Relaxed structures from a DFT study of Mo on In's site in InP (F-43m)

They can include metastable forms and reference structures, such as a clean host or a free molecule. Learned potentials proposed many of the starting structures, and made any amorphous part.

A periodic cell (In63MoP64, charge -1), relaxed in r2SCAN+rVV10:
128
Lattice="-11.7714 0 11.7714 0 11.7714 11.7714 -11.7714 11.7714 0" pbc="T T T"
Mo -11.77 11.768 0.001
In -5.879 2.938 2.94
In -8.829 5.887 2.942
P -4.413 4.414 4.415
P -7.356 7.357 4.415
P -10.297 10.298 4.413
P -13.243 13.244 4.411
In -8.831 2.938 5.892
In -5.885 5.886 5.886
In -8.831 8.832 5.882
In -11.771 11.772 5.875
In -14.71 14.71 5.88
P -7.356 4.414 7.358
P -10.299 7.355 7.357
P -4.414 7.357 7.358
P -13.242 10.299 7.355
P -7.354 10.301 7.356
P -16.186 13.242 7.356
P -10.298 13.242 7.355
P -13.241 16.185 7.356
In -8.832 5.88 8.834
In -11.772 8.826 8.827
In -5.88 8.833 8.833
In -14.715 11.769 8.827
In -8.826 11.773 8.827
In -17.662 14.71 8.832
In -11.769 14.715 8.826
In -14.712 17.659 8.831
P -10.299 4.409 10.299
P -13.242 7.353 10.301
P -7.356 7.356 10.3
P -16.186 10.298 10.301
P -10.299 10.299 10.3
P -4.411 10.299 10.299
P -19.131 13.243 10.299
P -13.242 13.242 10.3
P -7.353 13.241 10.3
P -16.187 16.185 10.301
P -10.298 16.185 10.3
P -13.244 19.125 10.299
In -11.771 5.873 11.772
In -14.715 8.826 11.771
In -8.826 8.826 11.774
In -17.667 11.771 11.771
In -11.771 11.771 11.772
In -5.874 11.772 11.773
In -20.636 14.676 11.789
In -14.716 14.714 11.773
In -8.825 14.714 11.771
In -17.656 17.658 11.777
In -11.771 17.663 11.772
In -14.675 20.636 11.786
P -22.181 13.132 13.132
P -13.129 22.18 13.13
P -13.244 4.408 13.244
P -16.185 7.355 13.244
P -10.3 7.354 13.243
P -19.129 10.298 13.246
P -13.243 10.299 13.244
P -7.354 10.299 13.243
P -16.188 13.242 13.244
P -10.299 13.242 13.244
P -4.409 13.243 13.246
P -19.138 16.174 13.237
P -13.243 16.185 13.245
P -7.354 16.185 13.242
P -16.171 19.14 13.236
P -10.297 19.125 13.246
In -14.709 5.88 14.711
In -17.66 8.832 14.712
In -11.769 8.826 14.717
In -20.637 11.786 14.676
In -14.716 11.773 14.717
In -8.826 11.769 14.718
In -23.524 14.677 14.678
In -17.663 14.714 14.715
In -11.772 14.714 14.718
In -20.599 17.65 14.715
In -14.714 17.662 14.715
In -17.652 20.598 14.714
In -11.783 20.636 14.676
In -14.675 23.522 14.677
P -13.243 7.356 16.188
P -16.187 10.301 16.188
P -10.3 10.299 16.189
P -19.141 13.234 16.173
P -13.243 13.242 16.19
P -7.355 13.242 16.188
P -22.077 16.175 16.176
P -16.185 16.184 16.186
P -10.3 16.185 16.188
P -19.128 19.127 16.186
P -13.234 19.14 16.172
P -16.173 22.074 16.175
In -14.71 8.833 17.663
In -17.657 11.779 17.657
In -11.771 11.771 17.669
In -20.599 14.714 17.651
In -14.715 14.714 17.664
In -23.537 17.659 17.658
In -17.657 17.656 17.658
In -11.777 17.658 17.657
In -20.6 20.598 17.663
In -14.713 20.598 17.652
In -17.656 23.535 17.658
P -13.245 10.299 19.132
P -16.173 13.235 19.142
P -10.297 13.243 19.133
P -19.128 16.184 19.13
P -13.236 16.174 19.14
P -22.078 19.14 19.143
P -16.184 19.127 19.13
P -19.139 22.074 19.14
In -14.676 11.789 20.638
In -17.65 14.714 20.6
In -11.788 14.676 20.637
In -20.599 17.662 20.6
In -14.714 17.65 20.601
In -23.528 20.636 20.64
In -17.662 20.597 20.601
In -20.637 23.523 20.639
P -16.175 16.174 22.079
P -19.142 19.14 22.08
P -13.131 13.132 22.183
P -22.183 22.181 22.186
In -14.677 14.676 23.525
In -17.657 17.658 23.538
In -20.638 20.636 23.53

A periodic cell (In63MoP64, atomic moments summing to 0.8 μB), relaxed in r2SCAN+rVV10:
128
Lattice="-11.7714 0 11.7714 0 11.7714 11.7714 -11.7714 11.7714 0" pbc="T T T"
In -5.885 5.884 0.004
In -5.881 2.938 2.944
In -0.009 2.92 2.924
In -8.828 5.883 2.945
In -2.94 5.882 2.944
In -11.759 8.846 2.922
In -5.889 8.829 2.942
In -14.69 11.766 2.922
In -8.852 11.77 2.921
P -4.413 4.412 4.415
P -7.357 7.355 4.415
P -10.301 10.301 4.417
P -13.241 13.236 4.417
In -2.942 2.94 5.885
In -11.771 5.885 5.884
In -5.886 5.883 5.886
In -0.001 5.885 5.887
In -8.829 8.827 5.885
In -2.943 8.827 5.887
In -11.77 11.77 5.891
In -5.886 11.769 5.886
In -8.829 14.711 5.881
P -7.36 4.412 7.357
P -10.303 7.357 7.358
P -4.415 7.355 7.357
P -13.245 10.297 7.358
P -7.358 10.299 7.358
P -16.186 13.24 7.357
P -10.296 13.242 7.359
P -13.242 16.182 7.358
In -11.764 2.92 8.848
In -5.891 2.939 8.828
In -14.715 5.88 8.832
In -8.832 5.882 8.828
In -2.944 5.884 8.827
In -11.773 8.828 8.831
In -5.883 8.829 8.829
In -14.716 11.77 8.83
In -8.827 11.771 8.832
In -11.77 14.712 8.83
In -5.884 14.714 8.831
In -8.826 17.657 8.831
In -0.012 8.847 8.85
In -2.919 11.771 8.852
P -10.302 4.412 10.303
P -13.245 7.356 10.3
P -7.36 7.356 10.298
P -16.188 10.297 10.299
P -10.3 10.299 10.301
P -4.413 10.297 10.301
P -19.134 13.241 10.3
P -13.243 13.241 10.3
P -7.354 13.242 10.301
P -16.187 16.181 10.298
P -10.297 16.183 10.3
P -13.245 19.122 10.303
In -11.772 5.886 11.772
In -5.887 5.884 11.768
In -14.715 8.829 11.771
In -8.828 8.828 11.772
In -17.662 11.77 11.77
In -11.772 11.77 11.771
In -5.882 11.77 11.773
In -20.627 14.688 11.78
In -14.716 14.711 11.77
In -8.827 14.711 11.772
In -11.772 17.652 11.771
In -14.693 20.618 11.778
In -8.851 20.618 11.765
Mo -11.771 23.536 11.772
P -22.177 13.14 13.144
P -13.142 22.165 13.143
P -13.242 4.412 13.24
P -16.183 7.356 13.246
P -10.299 7.356 13.243
P -19.13 10.298 13.242
P -13.244 10.299 13.243
P -7.356 10.297 13.244
P -16.189 13.242 13.242
P -10.3 13.241 13.243
P -4.41 13.24 13.243
P -19.137 16.175 13.237
P -13.246 16.183 13.243
P -7.356 16.181 13.245
P -16.18 19.135 13.239
P -10.298 19.121 13.241
In -8.829 5.881 14.711
In -11.771 8.828 14.713
In -14.717 11.771 14.712
In -8.828 11.77 14.713
In -17.66 14.715 14.713
In -11.773 14.712 14.713
In -14.717 17.657 14.711
In -17.659 20.596 14.715
P -13.241 7.357 16.186
P -16.185 10.299 16.185
P -10.299 10.297 16.185
P -19.138 13.236 16.173
P -13.247 13.242 16.184
P -7.358 13.24 16.186
P -22.077 16.172 16.173
P -16.185 16.183 16.187
P -10.302 16.181 16.185
P -19.133 19.125 16.188
P -13.239 19.14 16.169
P -16.177 22.071 16.174
In -8.831 8.828 17.662
In -11.773 11.77 17.653
In -14.715 14.711 17.662
In -8.83 14.711 17.659
In -17.657 17.655 17.657
In -14.712 20.6 17.653
In -17.658 23.54 17.658
P -13.243 10.301 19.126
P -16.176 13.236 19.142
P -10.303 13.236 19.127
P -19.129 16.183 19.127
P -13.238 16.172 19.142
P -22.076 19.139 19.146
P -16.182 19.125 19.126
P -19.138 22.071 19.142
In -8.854 11.766 20.622
In -17.656 20.595 20.6
P -16.178 16.175 22.079
P -19.135 19.134 22.077
P -13.138 13.139 22.172
P -22.173 22.165 22.172
In -14.688 14.688 23.536

A periodic cell (In26MoP27, charge +2, net moment 1 μB), relaxed in HSE06:
54
Lattice="-8.8286 0 8.8286 0 8.8286 8.8286 -8.8286 8.8286 0" pbc="T T T"
In -5.873 5.875 0.04
In -2.942 2.962 0.054
In -8.795 5.889 2.947
In -2.952 5.89 2.949
In -2.953 0.048 2.956
In -5.889 2.958 2.952
In -0.05 2.97 2.963
In -5.884 8.8 2.955
P -4.413 4.413 4.415
P -7.362 7.359 4.426
P -10.284 10.287 4.43
In -5.876 0.047 5.874
In -8.778 2.976 5.862
In -2.937 2.958 5.877
In -11.769 5.9 5.896
In -5.877 5.889 5.879
In -0.038 5.885 5.876
In -8.82 8.827 5.91
In -2.943 8.797 5.874
In -5.887 11.766 5.899
P -7.369 4.434 7.364
P -10.305 7.361 7.358
P -4.421 7.364 7.359
P -13.23 10.295 7.362
P -7.352 10.3 7.36
P -10.287 13.23 7.365
In -5.886 2.959 8.777
In -8.829 5.921 8.829
In -2.956 5.876 8.786
In -11.76 8.831 8.832
In -5.897 8.833 8.826
In -8.827 11.754 8.83
Mo -8.82 17.607 8.835
P -16.302 10.163 10.154
P -10.248 16.293 10.195
P -10.286 4.436 10.296
P -13.236 7.363 10.299
P -7.35 7.361 10.301
P -10.303 10.3 10.298
P -4.424 10.296 10.297
P -13.251 13.236 10.297
P -7.366 13.232 10.296
In -8.835 8.829 11.746
In -5.889 5.898 11.762
In -11.772 11.766 11.756
P -10.292 7.361 13.23
P -13.241 10.31 13.245
P -7.371 10.288 13.23
P -16.172 13.241 13.247
P -10.316 13.243 13.238
P -13.243 16.187 13.244
P -13.233 13.235 16.187
P -10.174 10.147 16.349
P -16.246 16.288 16.286

A periodic cell (In26MoP27, charge +1, net moment 2 μB), relaxed in HSE06:
54
Lattice="-8.8286 0 8.8286 0 8.8286 8.8286 -8.8286 8.8286 0" pbc="T T T"
In -2.937 2.943 0.035
In -5.877 5.886 0.026
In -2.946 0.035 2.946
In -0.03 2.946 2.938
In -5.884 2.956 2.948
In -5.888 8.82 2.939
In -8.806 5.886 2.951
In -2.949 5.891 2.951
P -4.412 4.413 4.416
P -7.357 7.363 4.422
P -10.295 10.296 4.426
In -5.881 0.035 5.881
In -8.8 2.943 5.893
In -2.944 2.956 5.883
In -11.765 5.894 5.892
In -5.881 5.89 5.877
In -0.025 5.889 5.879
In -8.826 8.832 5.896
In -2.94 8.82 5.891
In -5.894 11.773 5.894
P -7.36 4.429 7.358
P -10.297 7.359 7.358
P -4.425 7.362 7.357
P -13.228 10.296 7.36
P -7.357 10.298 7.36
P -10.294 13.235 7.362
In -5.891 2.945 8.792
In -8.829 5.902 8.828
In -2.952 5.888 8.8
In -11.759 8.831 8.829
In -5.897 8.832 8.829
In -8.828 11.764 8.829
Mo -8.823 17.609 8.834
P -16.292 10.21 10.189
P -10.232 16.26 10.227
P -10.297 4.429 10.3
P -13.231 7.363 10.301
P -7.359 7.359 10.3
P -10.298 10.298 10.299
P -4.427 10.297 10.3
P -13.249 13.235 10.3
P -7.36 13.234 10.297
In -5.892 5.895 11.764
In -8.83 8.832 11.761
In -11.765 11.772 11.762
P -10.299 7.364 13.237
P -13.242 10.317 13.244
P -7.36 10.296 13.233
P -16.181 13.237 13.239
P -10.304 13.235 13.249
P -13.241 16.183 13.243
P -13.235 13.234 16.185
P -10.187 10.201 16.305
P -16.253 16.261 16.258

A periodic cell (In26MoP27, net moment 1 μB), relaxed in HSE06:
54
Lattice="-8.8286 0 8.8286 0 8.8286 8.8286 -8.8286 8.8286 0" pbc="T T T"
In -5.884 2.947 2.945
In -0.011 2.934 2.93
In -8.821 5.905 2.928
In -11.748 8.829 2.925
P -4.413 4.416 4.415
P -7.354 7.36 4.415
P -10.298 10.299 4.418
In -8.82 2.933 5.9
In -2.945 2.948 5.884
In -11.773 5.89 5.884
In -5.883 5.893 5.886
In -0.01 5.904 5.9
In -8.826 8.834 5.888
P -7.356 4.418 7.357
P -10.301 7.359 7.357
P -4.412 7.359 7.356
P -13.247 10.302 7.356
P -7.352 10.3 7.36
P -10.3 13.241 7.359
In -11.739 2.919 8.827
In -5.918 2.92 8.831
In -14.724 5.898 8.824
In -8.829 5.893 8.828
In -2.93 5.902 8.832
In -11.777 8.834 8.825
In -5.879 8.834 8.832
In -8.827 11.776 8.828
Mo -8.823 17.626 8.831
P -16.292 10.2 10.213
P -10.216 16.269 10.206
P -10.3 4.419 10.301
P -13.245 7.36 10.302
P -7.355 7.358 10.301
P -10.303 10.301 10.297
P -4.409 10.302 10.304
P -13.252 13.236 10.289
P -7.354 13.241 10.3
In -11.775 5.894 11.77
In -5.884 5.89 11.772
In -14.729 8.841 11.758
In -8.831 8.835 11.769
In -11.773 11.779 11.766
P -10.301 7.361 13.243
P -13.241 10.309 13.244
P -7.358 10.299 13.242
P -16.19 13.242 13.245
P -10.295 13.242 13.241
P -13.242 16.199 13.244
In -11.754 8.84 14.731
In -5.91 8.828 14.734
In -14.712 11.779 14.719
P -13.23 13.235 16.195
P -10.192 10.198 16.279
P -16.269 16.264 16.281

A periodic cell (In26MoP27, charge +3), relaxed in HSE06:
54
Lattice="-8.8286 0 8.8286 0 8.8286 8.8286 -8.8286 8.8286 0" pbc="T T T"
In -2.987 2.994 0.079
In -5.869 5.875 0.057
In -5.88 2.955 2.949
In -2.966 0.063 2.969
In -0.071 2.985 2.978
In -8.774 5.874 2.961
In -2.954 5.885 2.955
In -5.862 8.779 2.966
P -4.411 4.404 4.417
P -7.361 7.362 4.429
P -10.281 10.278 4.434
In -8.754 2.991 5.845
In -2.981 8.773 5.85
In -5.858 0.063 5.859
In -2.944 2.952 5.882
In -11.762 5.904 5.895
In -5.875 5.883 5.872
In -0.056 5.874 5.867
In -8.818 8.823 5.917
In -5.906 11.772 5.901
P -7.369 4.435 7.372
P -10.301 7.358 7.357
P -4.43 7.363 7.365
P -13.221 10.278 7.373
P -7.356 10.301 7.358
P -10.285 13.223 7.37
In -5.849 2.985 8.754
In -8.828 5.926 8.829
In -2.962 5.872 8.769
In -11.74 8.825 8.839
In -5.918 8.827 8.821
In -8.826 11.746 8.831
Mo -8.82 17.602 8.837
P -16.354 10.161 10.122
P -10.205 16.301 10.194
P -10.285 4.436 10.288
P -13.227 7.363 10.296
P -7.355 7.358 10.303
P -10.299 10.302 10.301
P -4.432 10.278 10.288
P -13.242 13.245 10.306
P -7.365 13.223 10.293
In -8.836 8.828 11.74
In -5.894 5.902 11.761
In -11.758 11.771 11.753
P -10.293 7.365 13.228
P -13.246 10.332 13.241
P -7.37 10.28 13.226
P -16.178 13.246 13.243
P -10.312 13.244 13.242
P -13.241 16.181 13.243
P -13.245 13.246 16.175
P -16.285 16.304 16.286
P -10.113 10.137 16.383

A periodic cell (In26MoP27, charge -3), relaxed in HSE06:
54
Lattice="-8.8286 0 8.8286 0 8.8286 8.8286 -8.8286 8.8286 0" pbc="T T T"
In -2.937 5.862 2.925
P -4.418 4.384 4.412
P -7.351 7.331 4.407
P -10.318 10.275 4.387
In -5.899 5.861 5.899
In -8.832 8.823 5.857
In -2.952 8.807 5.87
In -11.775 11.735 5.891
P -10.311 7.343 7.349
P -13.281 10.274 7.342
P -7.36 10.295 7.349
P -10.316 13.24 7.341
P -7.364 4.359 7.354
P -4.404 7.32 7.362
Mo -8.886 0.185 8.777
In -8.842 5.847 8.816
In -11.807 8.823 8.825
In -5.872 8.821 8.817
In -8.832 11.799 8.826
In -14.761 11.687 8.895
In -11.68 14.779 8.898
P -10.034 16.357 10.065
P -16.268 10.097 10.232
P -10.304 4.359 10.295
P -13.26 7.334 10.306
P -7.367 7.337 10.288
P -10.311 10.295 10.294
P -4.392 10.272 10.299
P -13.255 13.247 10.265
P -7.345 13.24 10.313
In -17.598 11.69 11.737
In -8.879 14.78 11.696
In -11.67 17.538 11.662
In -8.841 8.821 11.78
In -14.721 8.854 11.773
In -5.891 11.732 11.761
In -11.795 11.791 11.774
In -14.702 14.7 11.782
P -10.296 7.318 13.245
P -13.238 10.304 13.246
P -16.213 13.246 13.233
P -10.31 13.267 13.222
P -13.261 16.241 13.226
P -7.358 10.274 13.256
In -8.892 11.737 14.695
In -14.709 11.79 14.693
In -11.811 14.718 14.678
In -17.592 14.776 14.798
In -14.833 17.537 14.811
P -10.312 10.211 16.16
P -13.264 13.267 16.185
P -16.434 16.359 16.445
In -11.78 11.734 17.588
In -14.799 14.784 17.603

A periodic cell (In26MoP27, charge -2, net moment 1 μB), relaxed in HSE06:
54
Lattice="-8.8286 0 8.8286 0 8.8286 8.8286 -8.8286 8.8286 0" pbc="T T T"
P -4.408 4.404 4.413
P -7.348 7.342 4.407
P -10.302 10.289 4.399
In -5.887 5.881 5.894
In -8.822 8.829 5.867
In -11.766 11.756 5.885
P -13.254 10.289 7.349
P -10.302 13.243 7.347
P -7.35 4.384 7.355
P -10.296 7.35 7.354
P -4.396 7.342 7.357
P -7.35 10.298 7.355
Mo -8.836 0.096 8.814
In -8.825 5.864 8.824
In -11.785 8.829 8.827
In -5.864 8.829 8.824
In -8.823 11.794 8.827
In -14.737 11.72 8.872
In -11.699 14.768 8.872
P -10.102 16.321 10.126
P -16.247 10.162 10.237
P -10.294 4.384 10.299
P -13.246 7.343 10.302
P -7.352 7.349 10.296
P -10.297 10.298 10.299
P -4.391 10.287 10.304
P -7.341 13.243 10.309
P -13.236 13.25 10.279
In -17.609 11.722 11.746
In -8.861 14.762 11.715
In -11.692 17.583 11.698
In -11.757 5.88 11.76
In -14.719 8.847 11.762
In -8.825 8.829 11.783
In -11.775 11.788 11.775
In -5.879 11.754 11.767
In -14.694 14.712 11.782
P -10.293 7.34 13.249
P -13.235 10.306 13.242
P -16.194 13.249 13.242
P -10.29 13.254 13.236
P -13.24 16.226 13.239
P -7.344 10.288 13.255
In -11.757 8.842 14.717
In -8.863 11.737 14.721
In -14.702 11.788 14.704
In -11.786 14.715 14.695
In -17.608 14.764 14.773
In -14.784 17.584 14.786
P -10.248 10.201 16.221
P -13.243 13.254 16.194
P -16.359 16.32 16.37
In -11.75 11.734 17.611
In -14.768 14.764 17.616

A periodic cell (In26MoP27, charge -1, net moment 2 μB), relaxed in HSE06:
54
Lattice="-8.8286 0 8.8286 0 8.8286 8.8286 -8.8286 8.8286 0" pbc="T T T"
In -5.875 8.832 2.957
P -4.413 4.407 4.416
P -7.349 7.346 4.421
P -10.299 10.292 4.408
In -5.89 5.874 5.9
In -8.824 8.832 5.881
In -11.772 11.762 5.885
P -7.36 4.387 7.365
P -4.409 7.345 7.359
P -10.301 7.354 7.359
P -13.254 10.293 7.352
P -7.351 10.302 7.358
P -10.3 13.241 7.351
Mo -8.832 0.115 8.824
In -8.829 5.878 8.827
In -11.783 8.832 8.83
In -5.874 8.832 8.828
In -8.826 11.786 8.831
In -14.735 11.732 8.858
In -11.716 14.758 8.851
P -10.134 16.301 10.151
P -10.297 4.389 10.292
P -13.244 7.346 10.303
P -7.355 7.354 10.299
P -16.225 10.179 10.284
P -10.303 10.302 10.3
P -4.4 10.29 10.308
P -7.35 13.242 10.312
P -13.24 13.253 10.284
In -8.841 14.758 11.734
In -11.706 17.607 11.716
In -11.765 5.875 11.76
In -8.831 8.833 11.775
In -17.64 11.747 11.761
In -11.777 11.788 11.773
In -5.883 11.759 11.774
In -14.703 14.718 11.779
P -10.303 7.348 13.24
P -13.24 10.313 13.245
P -16.193 13.254 13.249
P -10.296 13.258 13.236
P -13.243 16.218 13.242
P -7.354 10.29 13.253
In -11.78 8.832 14.704
In -14.707 11.787 14.713
In -8.848 11.752 14.715
In -11.783 14.72 14.704
In -17.644 14.759 14.755
In -14.776 17.607 14.772
P -10.27 10.205 16.196
P -13.245 13.257 16.197
P -16.342 16.298 16.344
In -11.761 11.739 17.628
In -14.763 14.755 17.638

A periodic cell (In26MoP27, charge -1), relaxed in HSE06:
54
Lattice="-8.8286 0 8.8286 0 8.8286 8.8286 -8.8286 8.8286 0" pbc="T T T"
In -2.944 5.887 2.942
P -4.413 4.404 4.416
P -7.352 7.354 4.412
P -10.299 10.297 4.413
In -5.883 5.887 5.887
In -8.828 8.829 5.88
In -11.769 11.768 5.891
P -7.35 4.408 7.353
P -10.298 7.351 7.36
P -4.407 7.352 7.356
P -13.247 10.297 7.358
P -7.354 10.298 7.36
P -10.3 13.248 7.358
In -8.828 5.873 8.829
In -11.78 8.829 8.829
In -5.876 8.829 8.829
In -8.828 11.785 8.829
Mo -8.828 17.653 8.829
In -14.744 11.739 8.85
In -11.734 14.75 8.854
P -16.278 10.195 10.21
P -10.178 16.287 10.186
P -10.305 4.408 10.307
P -13.247 7.353 10.304
P -7.357 7.351 10.299
P -10.299 10.298 10.3
P -4.408 10.297 10.302
P -13.247 13.244 10.286
P -7.354 13.248 10.302
In -17.637 11.741 11.744
In -8.85 14.747 11.743
In -11.726 17.633 11.729
In -8.828 8.829 11.778
In -14.733 8.854 11.753
In -11.771 11.789 11.767
In -5.887 11.768 11.768
In -14.705 14.719 11.779
P -10.302 7.353 13.247
P -13.242 10.319 13.244
P -7.355 10.298 13.246
P -16.197 13.244 13.239
P -10.292 13.244 13.247
P -13.243 16.221 13.242
In -11.752 8.852 14.733
In -8.848 11.744 14.74
In -14.717 11.79 14.715
In -17.635 14.749 14.747
In -11.782 14.722 14.705
In -14.758 17.633 14.757
P -13.238 13.244 16.196
P -10.211 10.202 16.273
P -16.303 16.287 16.304
In -11.744 11.742 17.636
In -14.747 14.748 17.633

A periodic cell (In26MoP27, charge +2, net moment 1 μB), relaxed in DD-RSH-CAM:
54
Lattice="-8.8286 0 8.8286 0 8.8286 8.8286 -8.8286 8.8286 0" pbc="T T T"
In -2.937 2.962 0.05
In -5.877 5.878 0.037
In -8.798 5.892 2.943
In -2.953 5.891 2.948
In -2.95 0.044 2.953
In -5.89 2.958 2.952
In -0.045 2.967 2.958
In -5.887 8.804 2.954
P -4.413 4.413 4.416
P -7.362 7.359 4.425
P -10.283 10.287 4.428
In -5.879 0.044 5.878
In -8.784 2.973 5.867
In -2.937 2.958 5.878
In -11.769 5.899 5.895
In -5.876 5.89 5.879
In -0.034 5.888 5.88
In -8.82 8.827 5.909
In -2.94 8.8 5.875
In -5.887 11.766 5.899
P -7.37 4.435 7.363
P -10.305 7.361 7.357
P -4.419 7.365 7.36
P -13.232 10.294 7.363
P -7.352 10.3 7.36
P -10.287 13.23 7.365
In -5.891 2.958 8.781
In -8.829 5.921 8.829
In -2.952 5.878 8.789
In -11.761 8.831 8.833
In -5.896 8.833 8.825
In -8.827 11.755 8.83
Mo -8.82 17.606 8.835
P -16.303 10.158 10.154
P -10.244 16.296 10.194
P -10.286 4.437 10.297
P -13.239 7.364 10.299
P -7.349 7.361 10.301
P -10.303 10.3 10.298
P -4.422 10.296 10.296
P -13.251 13.236 10.297
P -7.366 13.232 10.296
In -8.835 8.828 11.746
In -5.888 5.897 11.764
In -11.772 11.766 11.756
P -10.292 7.361 13.23
P -13.241 10.31 13.245
P -7.372 10.288 13.232
P -16.174 13.24 13.247
P -10.315 13.242 13.238
P -13.243 16.188 13.244
P -13.233 13.235 16.188
P -10.174 10.141 16.349
P -16.25 16.291 16.287

A periodic cell (In26MoP27, net moment 3 μB), relaxed in DD-RSH-CAM:
54
Lattice="-8.8286 0 8.8286 0 8.8286 8.8286 -8.8286 8.8286 0" pbc="T T T"
In -5.884 2.946 2.945
In -0.009 2.932 2.927
In -8.823 5.907 2.927
In -11.747 8.829 2.924
P -4.413 4.416 4.415
P -7.353 7.361 4.414
P -10.297 10.299 4.418
In -8.822 2.931 5.903
In -2.945 2.947 5.885
In -11.773 5.889 5.884
In -5.883 5.893 5.887
In -0.008 5.906 5.901
In -8.825 8.834 5.887
P -7.356 4.418 7.358
P -10.301 7.359 7.357
P -4.41 7.36 7.356
P -13.248 10.302 7.356
P -7.352 10.3 7.361
P -10.3 13.242 7.359
In -11.736 2.916 8.824
In -5.921 2.917 8.834
In -8.829 5.893 8.828
In -2.929 5.903 8.833
In -11.778 8.834 8.825
In -5.878 8.834 8.832
In -8.827 11.776 8.828
Mo -8.822 17.622 8.832
P -16.297 10.196 10.209
P -10.215 16.272 10.204
P -10.3 4.419 10.301
P -13.246 7.36 10.302
P -7.355 7.358 10.301
P -10.303 10.301 10.297
P -4.408 10.303 10.303
P -13.252 13.236 10.288
P -7.355 13.242 10.301
In -11.774 5.894 11.77
In -5.884 5.889 11.772
In -14.731 8.844 11.756
In -8.831 8.835 11.769
In -11.774 11.779 11.766
P -10.302 7.362 13.244
P -13.241 10.309 13.244
P -7.359 10.3 13.242
P -16.191 13.242 13.245
P -10.294 13.241 13.241
P -13.242 16.2 13.244
In -11.752 8.843 14.733
In -5.911 8.828 14.735
In -14.712 11.779 14.719
P -13.23 13.234 16.196
P -10.187 10.193 16.283
P -16.27 16.267 16.283
In -14.725 14.728 17.652

A periodic cell (In26MoP27, charge +3), relaxed in DD-RSH-CAM with forces of up to 0.11 eV/Å left:
54
Lattice="-8.8286 0 8.8286 0 8.8286 8.8286 -8.8286 8.8286 0" pbc="T T T"
In -2.982 2.989 0.074
In -5.872 5.878 0.055
In -5.88 2.954 2.949
In -2.962 0.061 2.966
In -0.067 2.981 2.973
In -8.777 5.877 2.958
In -2.953 5.885 2.954
In -5.866 8.784 2.962
P -4.411 4.404 4.417
P -7.36 7.363 4.427
P -10.28 10.278 4.434
In -5.861 0.061 5.863
In -8.759 2.986 5.85
In -2.943 2.951 5.882
In -11.762 5.903 5.895
In -5.875 5.883 5.873
In -0.054 5.877 5.87
In -8.817 8.822 5.917
In -2.976 8.779 5.854
In -5.906 11.772 5.901
P -7.37 4.434 7.372
P -10.301 7.358 7.356
P -4.429 7.365 7.364
P -13.221 10.278 7.374
P -7.356 10.301 7.358
P -10.285 13.223 7.37
In -5.853 2.981 8.758
In -8.828 5.925 8.829
In -2.959 5.875 8.771
In -11.74 8.824 8.839
In -5.917 8.826 8.821
In -8.826 11.746 8.831
Mo -8.82 17.602 8.837
P -16.36 10.155 10.116
P -10.199 16.308 10.187
P -10.285 4.435 10.288
P -13.228 7.364 10.297
P -7.354 7.358 10.303
P -10.3 10.302 10.301
P -4.431 10.278 10.287
P -13.243 13.245 10.306
P -7.366 13.224 10.292
In -8.837 8.827 11.74
In -5.894 5.902 11.762
In -11.758 11.771 11.753
P -10.293 7.366 13.23
P -13.246 10.333 13.241
P -7.371 10.279 13.226
P -16.179 13.246 13.243
P -10.311 13.244 13.242
P -13.241 16.182 13.242
P -13.245 13.246 16.176
P -16.291 16.31 16.293
P -10.108 10.132 16.388

A periodic cell (In26MoP27, charge -3), relaxed in DD-RSH-CAM:
54
Lattice="-8.8286 0 8.8286 0 8.8286 8.8286 -8.8286 8.8286 0" pbc="T T T"
In -2.937 5.862 2.924
P -4.418 4.385 4.412
P -7.351 7.332 4.405
P -10.32 10.276 4.385
In -5.899 5.861 5.899
In -8.832 8.823 5.856
In -2.949 8.808 5.872
In -11.776 11.735 5.89
P -10.311 7.344 7.349
P -13.285 10.274 7.34
P -7.361 10.295 7.35
P -10.317 13.242 7.34
P -7.365 4.356 7.354
P -4.403 7.319 7.363
Mo -8.886 0.181 8.776
In -8.843 5.845 8.816
In -11.808 8.823 8.825
In -5.871 8.822 8.818
In -8.832 11.8 8.826
In -14.762 11.687 8.898
In -11.68 14.78 8.899
P -10.032 16.355 10.063
P -16.274 10.096 10.226
P -10.304 4.356 10.295
P -13.262 7.335 10.306
P -7.367 7.337 10.288
P -10.311 10.295 10.293
P -4.389 10.272 10.3
P -13.254 13.249 10.264
P -7.344 13.242 10.314
In -17.595 11.69 11.737
In -8.879 14.78 11.696
In -11.667 17.534 11.66
In -8.841 8.822 11.781
In -14.724 8.857 11.771
In -5.89 11.731 11.761
In -11.794 11.791 11.774
In -14.701 14.701 11.782
P -10.295 7.317 13.246
P -13.238 10.302 13.247
P -16.214 13.248 13.233
P -10.309 13.271 13.221
P -13.262 16.245 13.226
P -7.356 10.273 13.259
In -8.895 11.737 14.695
In -14.709 11.79 14.694
In -11.812 14.719 14.677
In -17.591 14.777 14.799
In -14.836 17.534 14.813
P -10.305 10.207 16.168
P -13.265 13.27 16.187
P -16.437 16.357 16.446
In -11.78 11.733 17.586
In -14.799 14.785 17.603
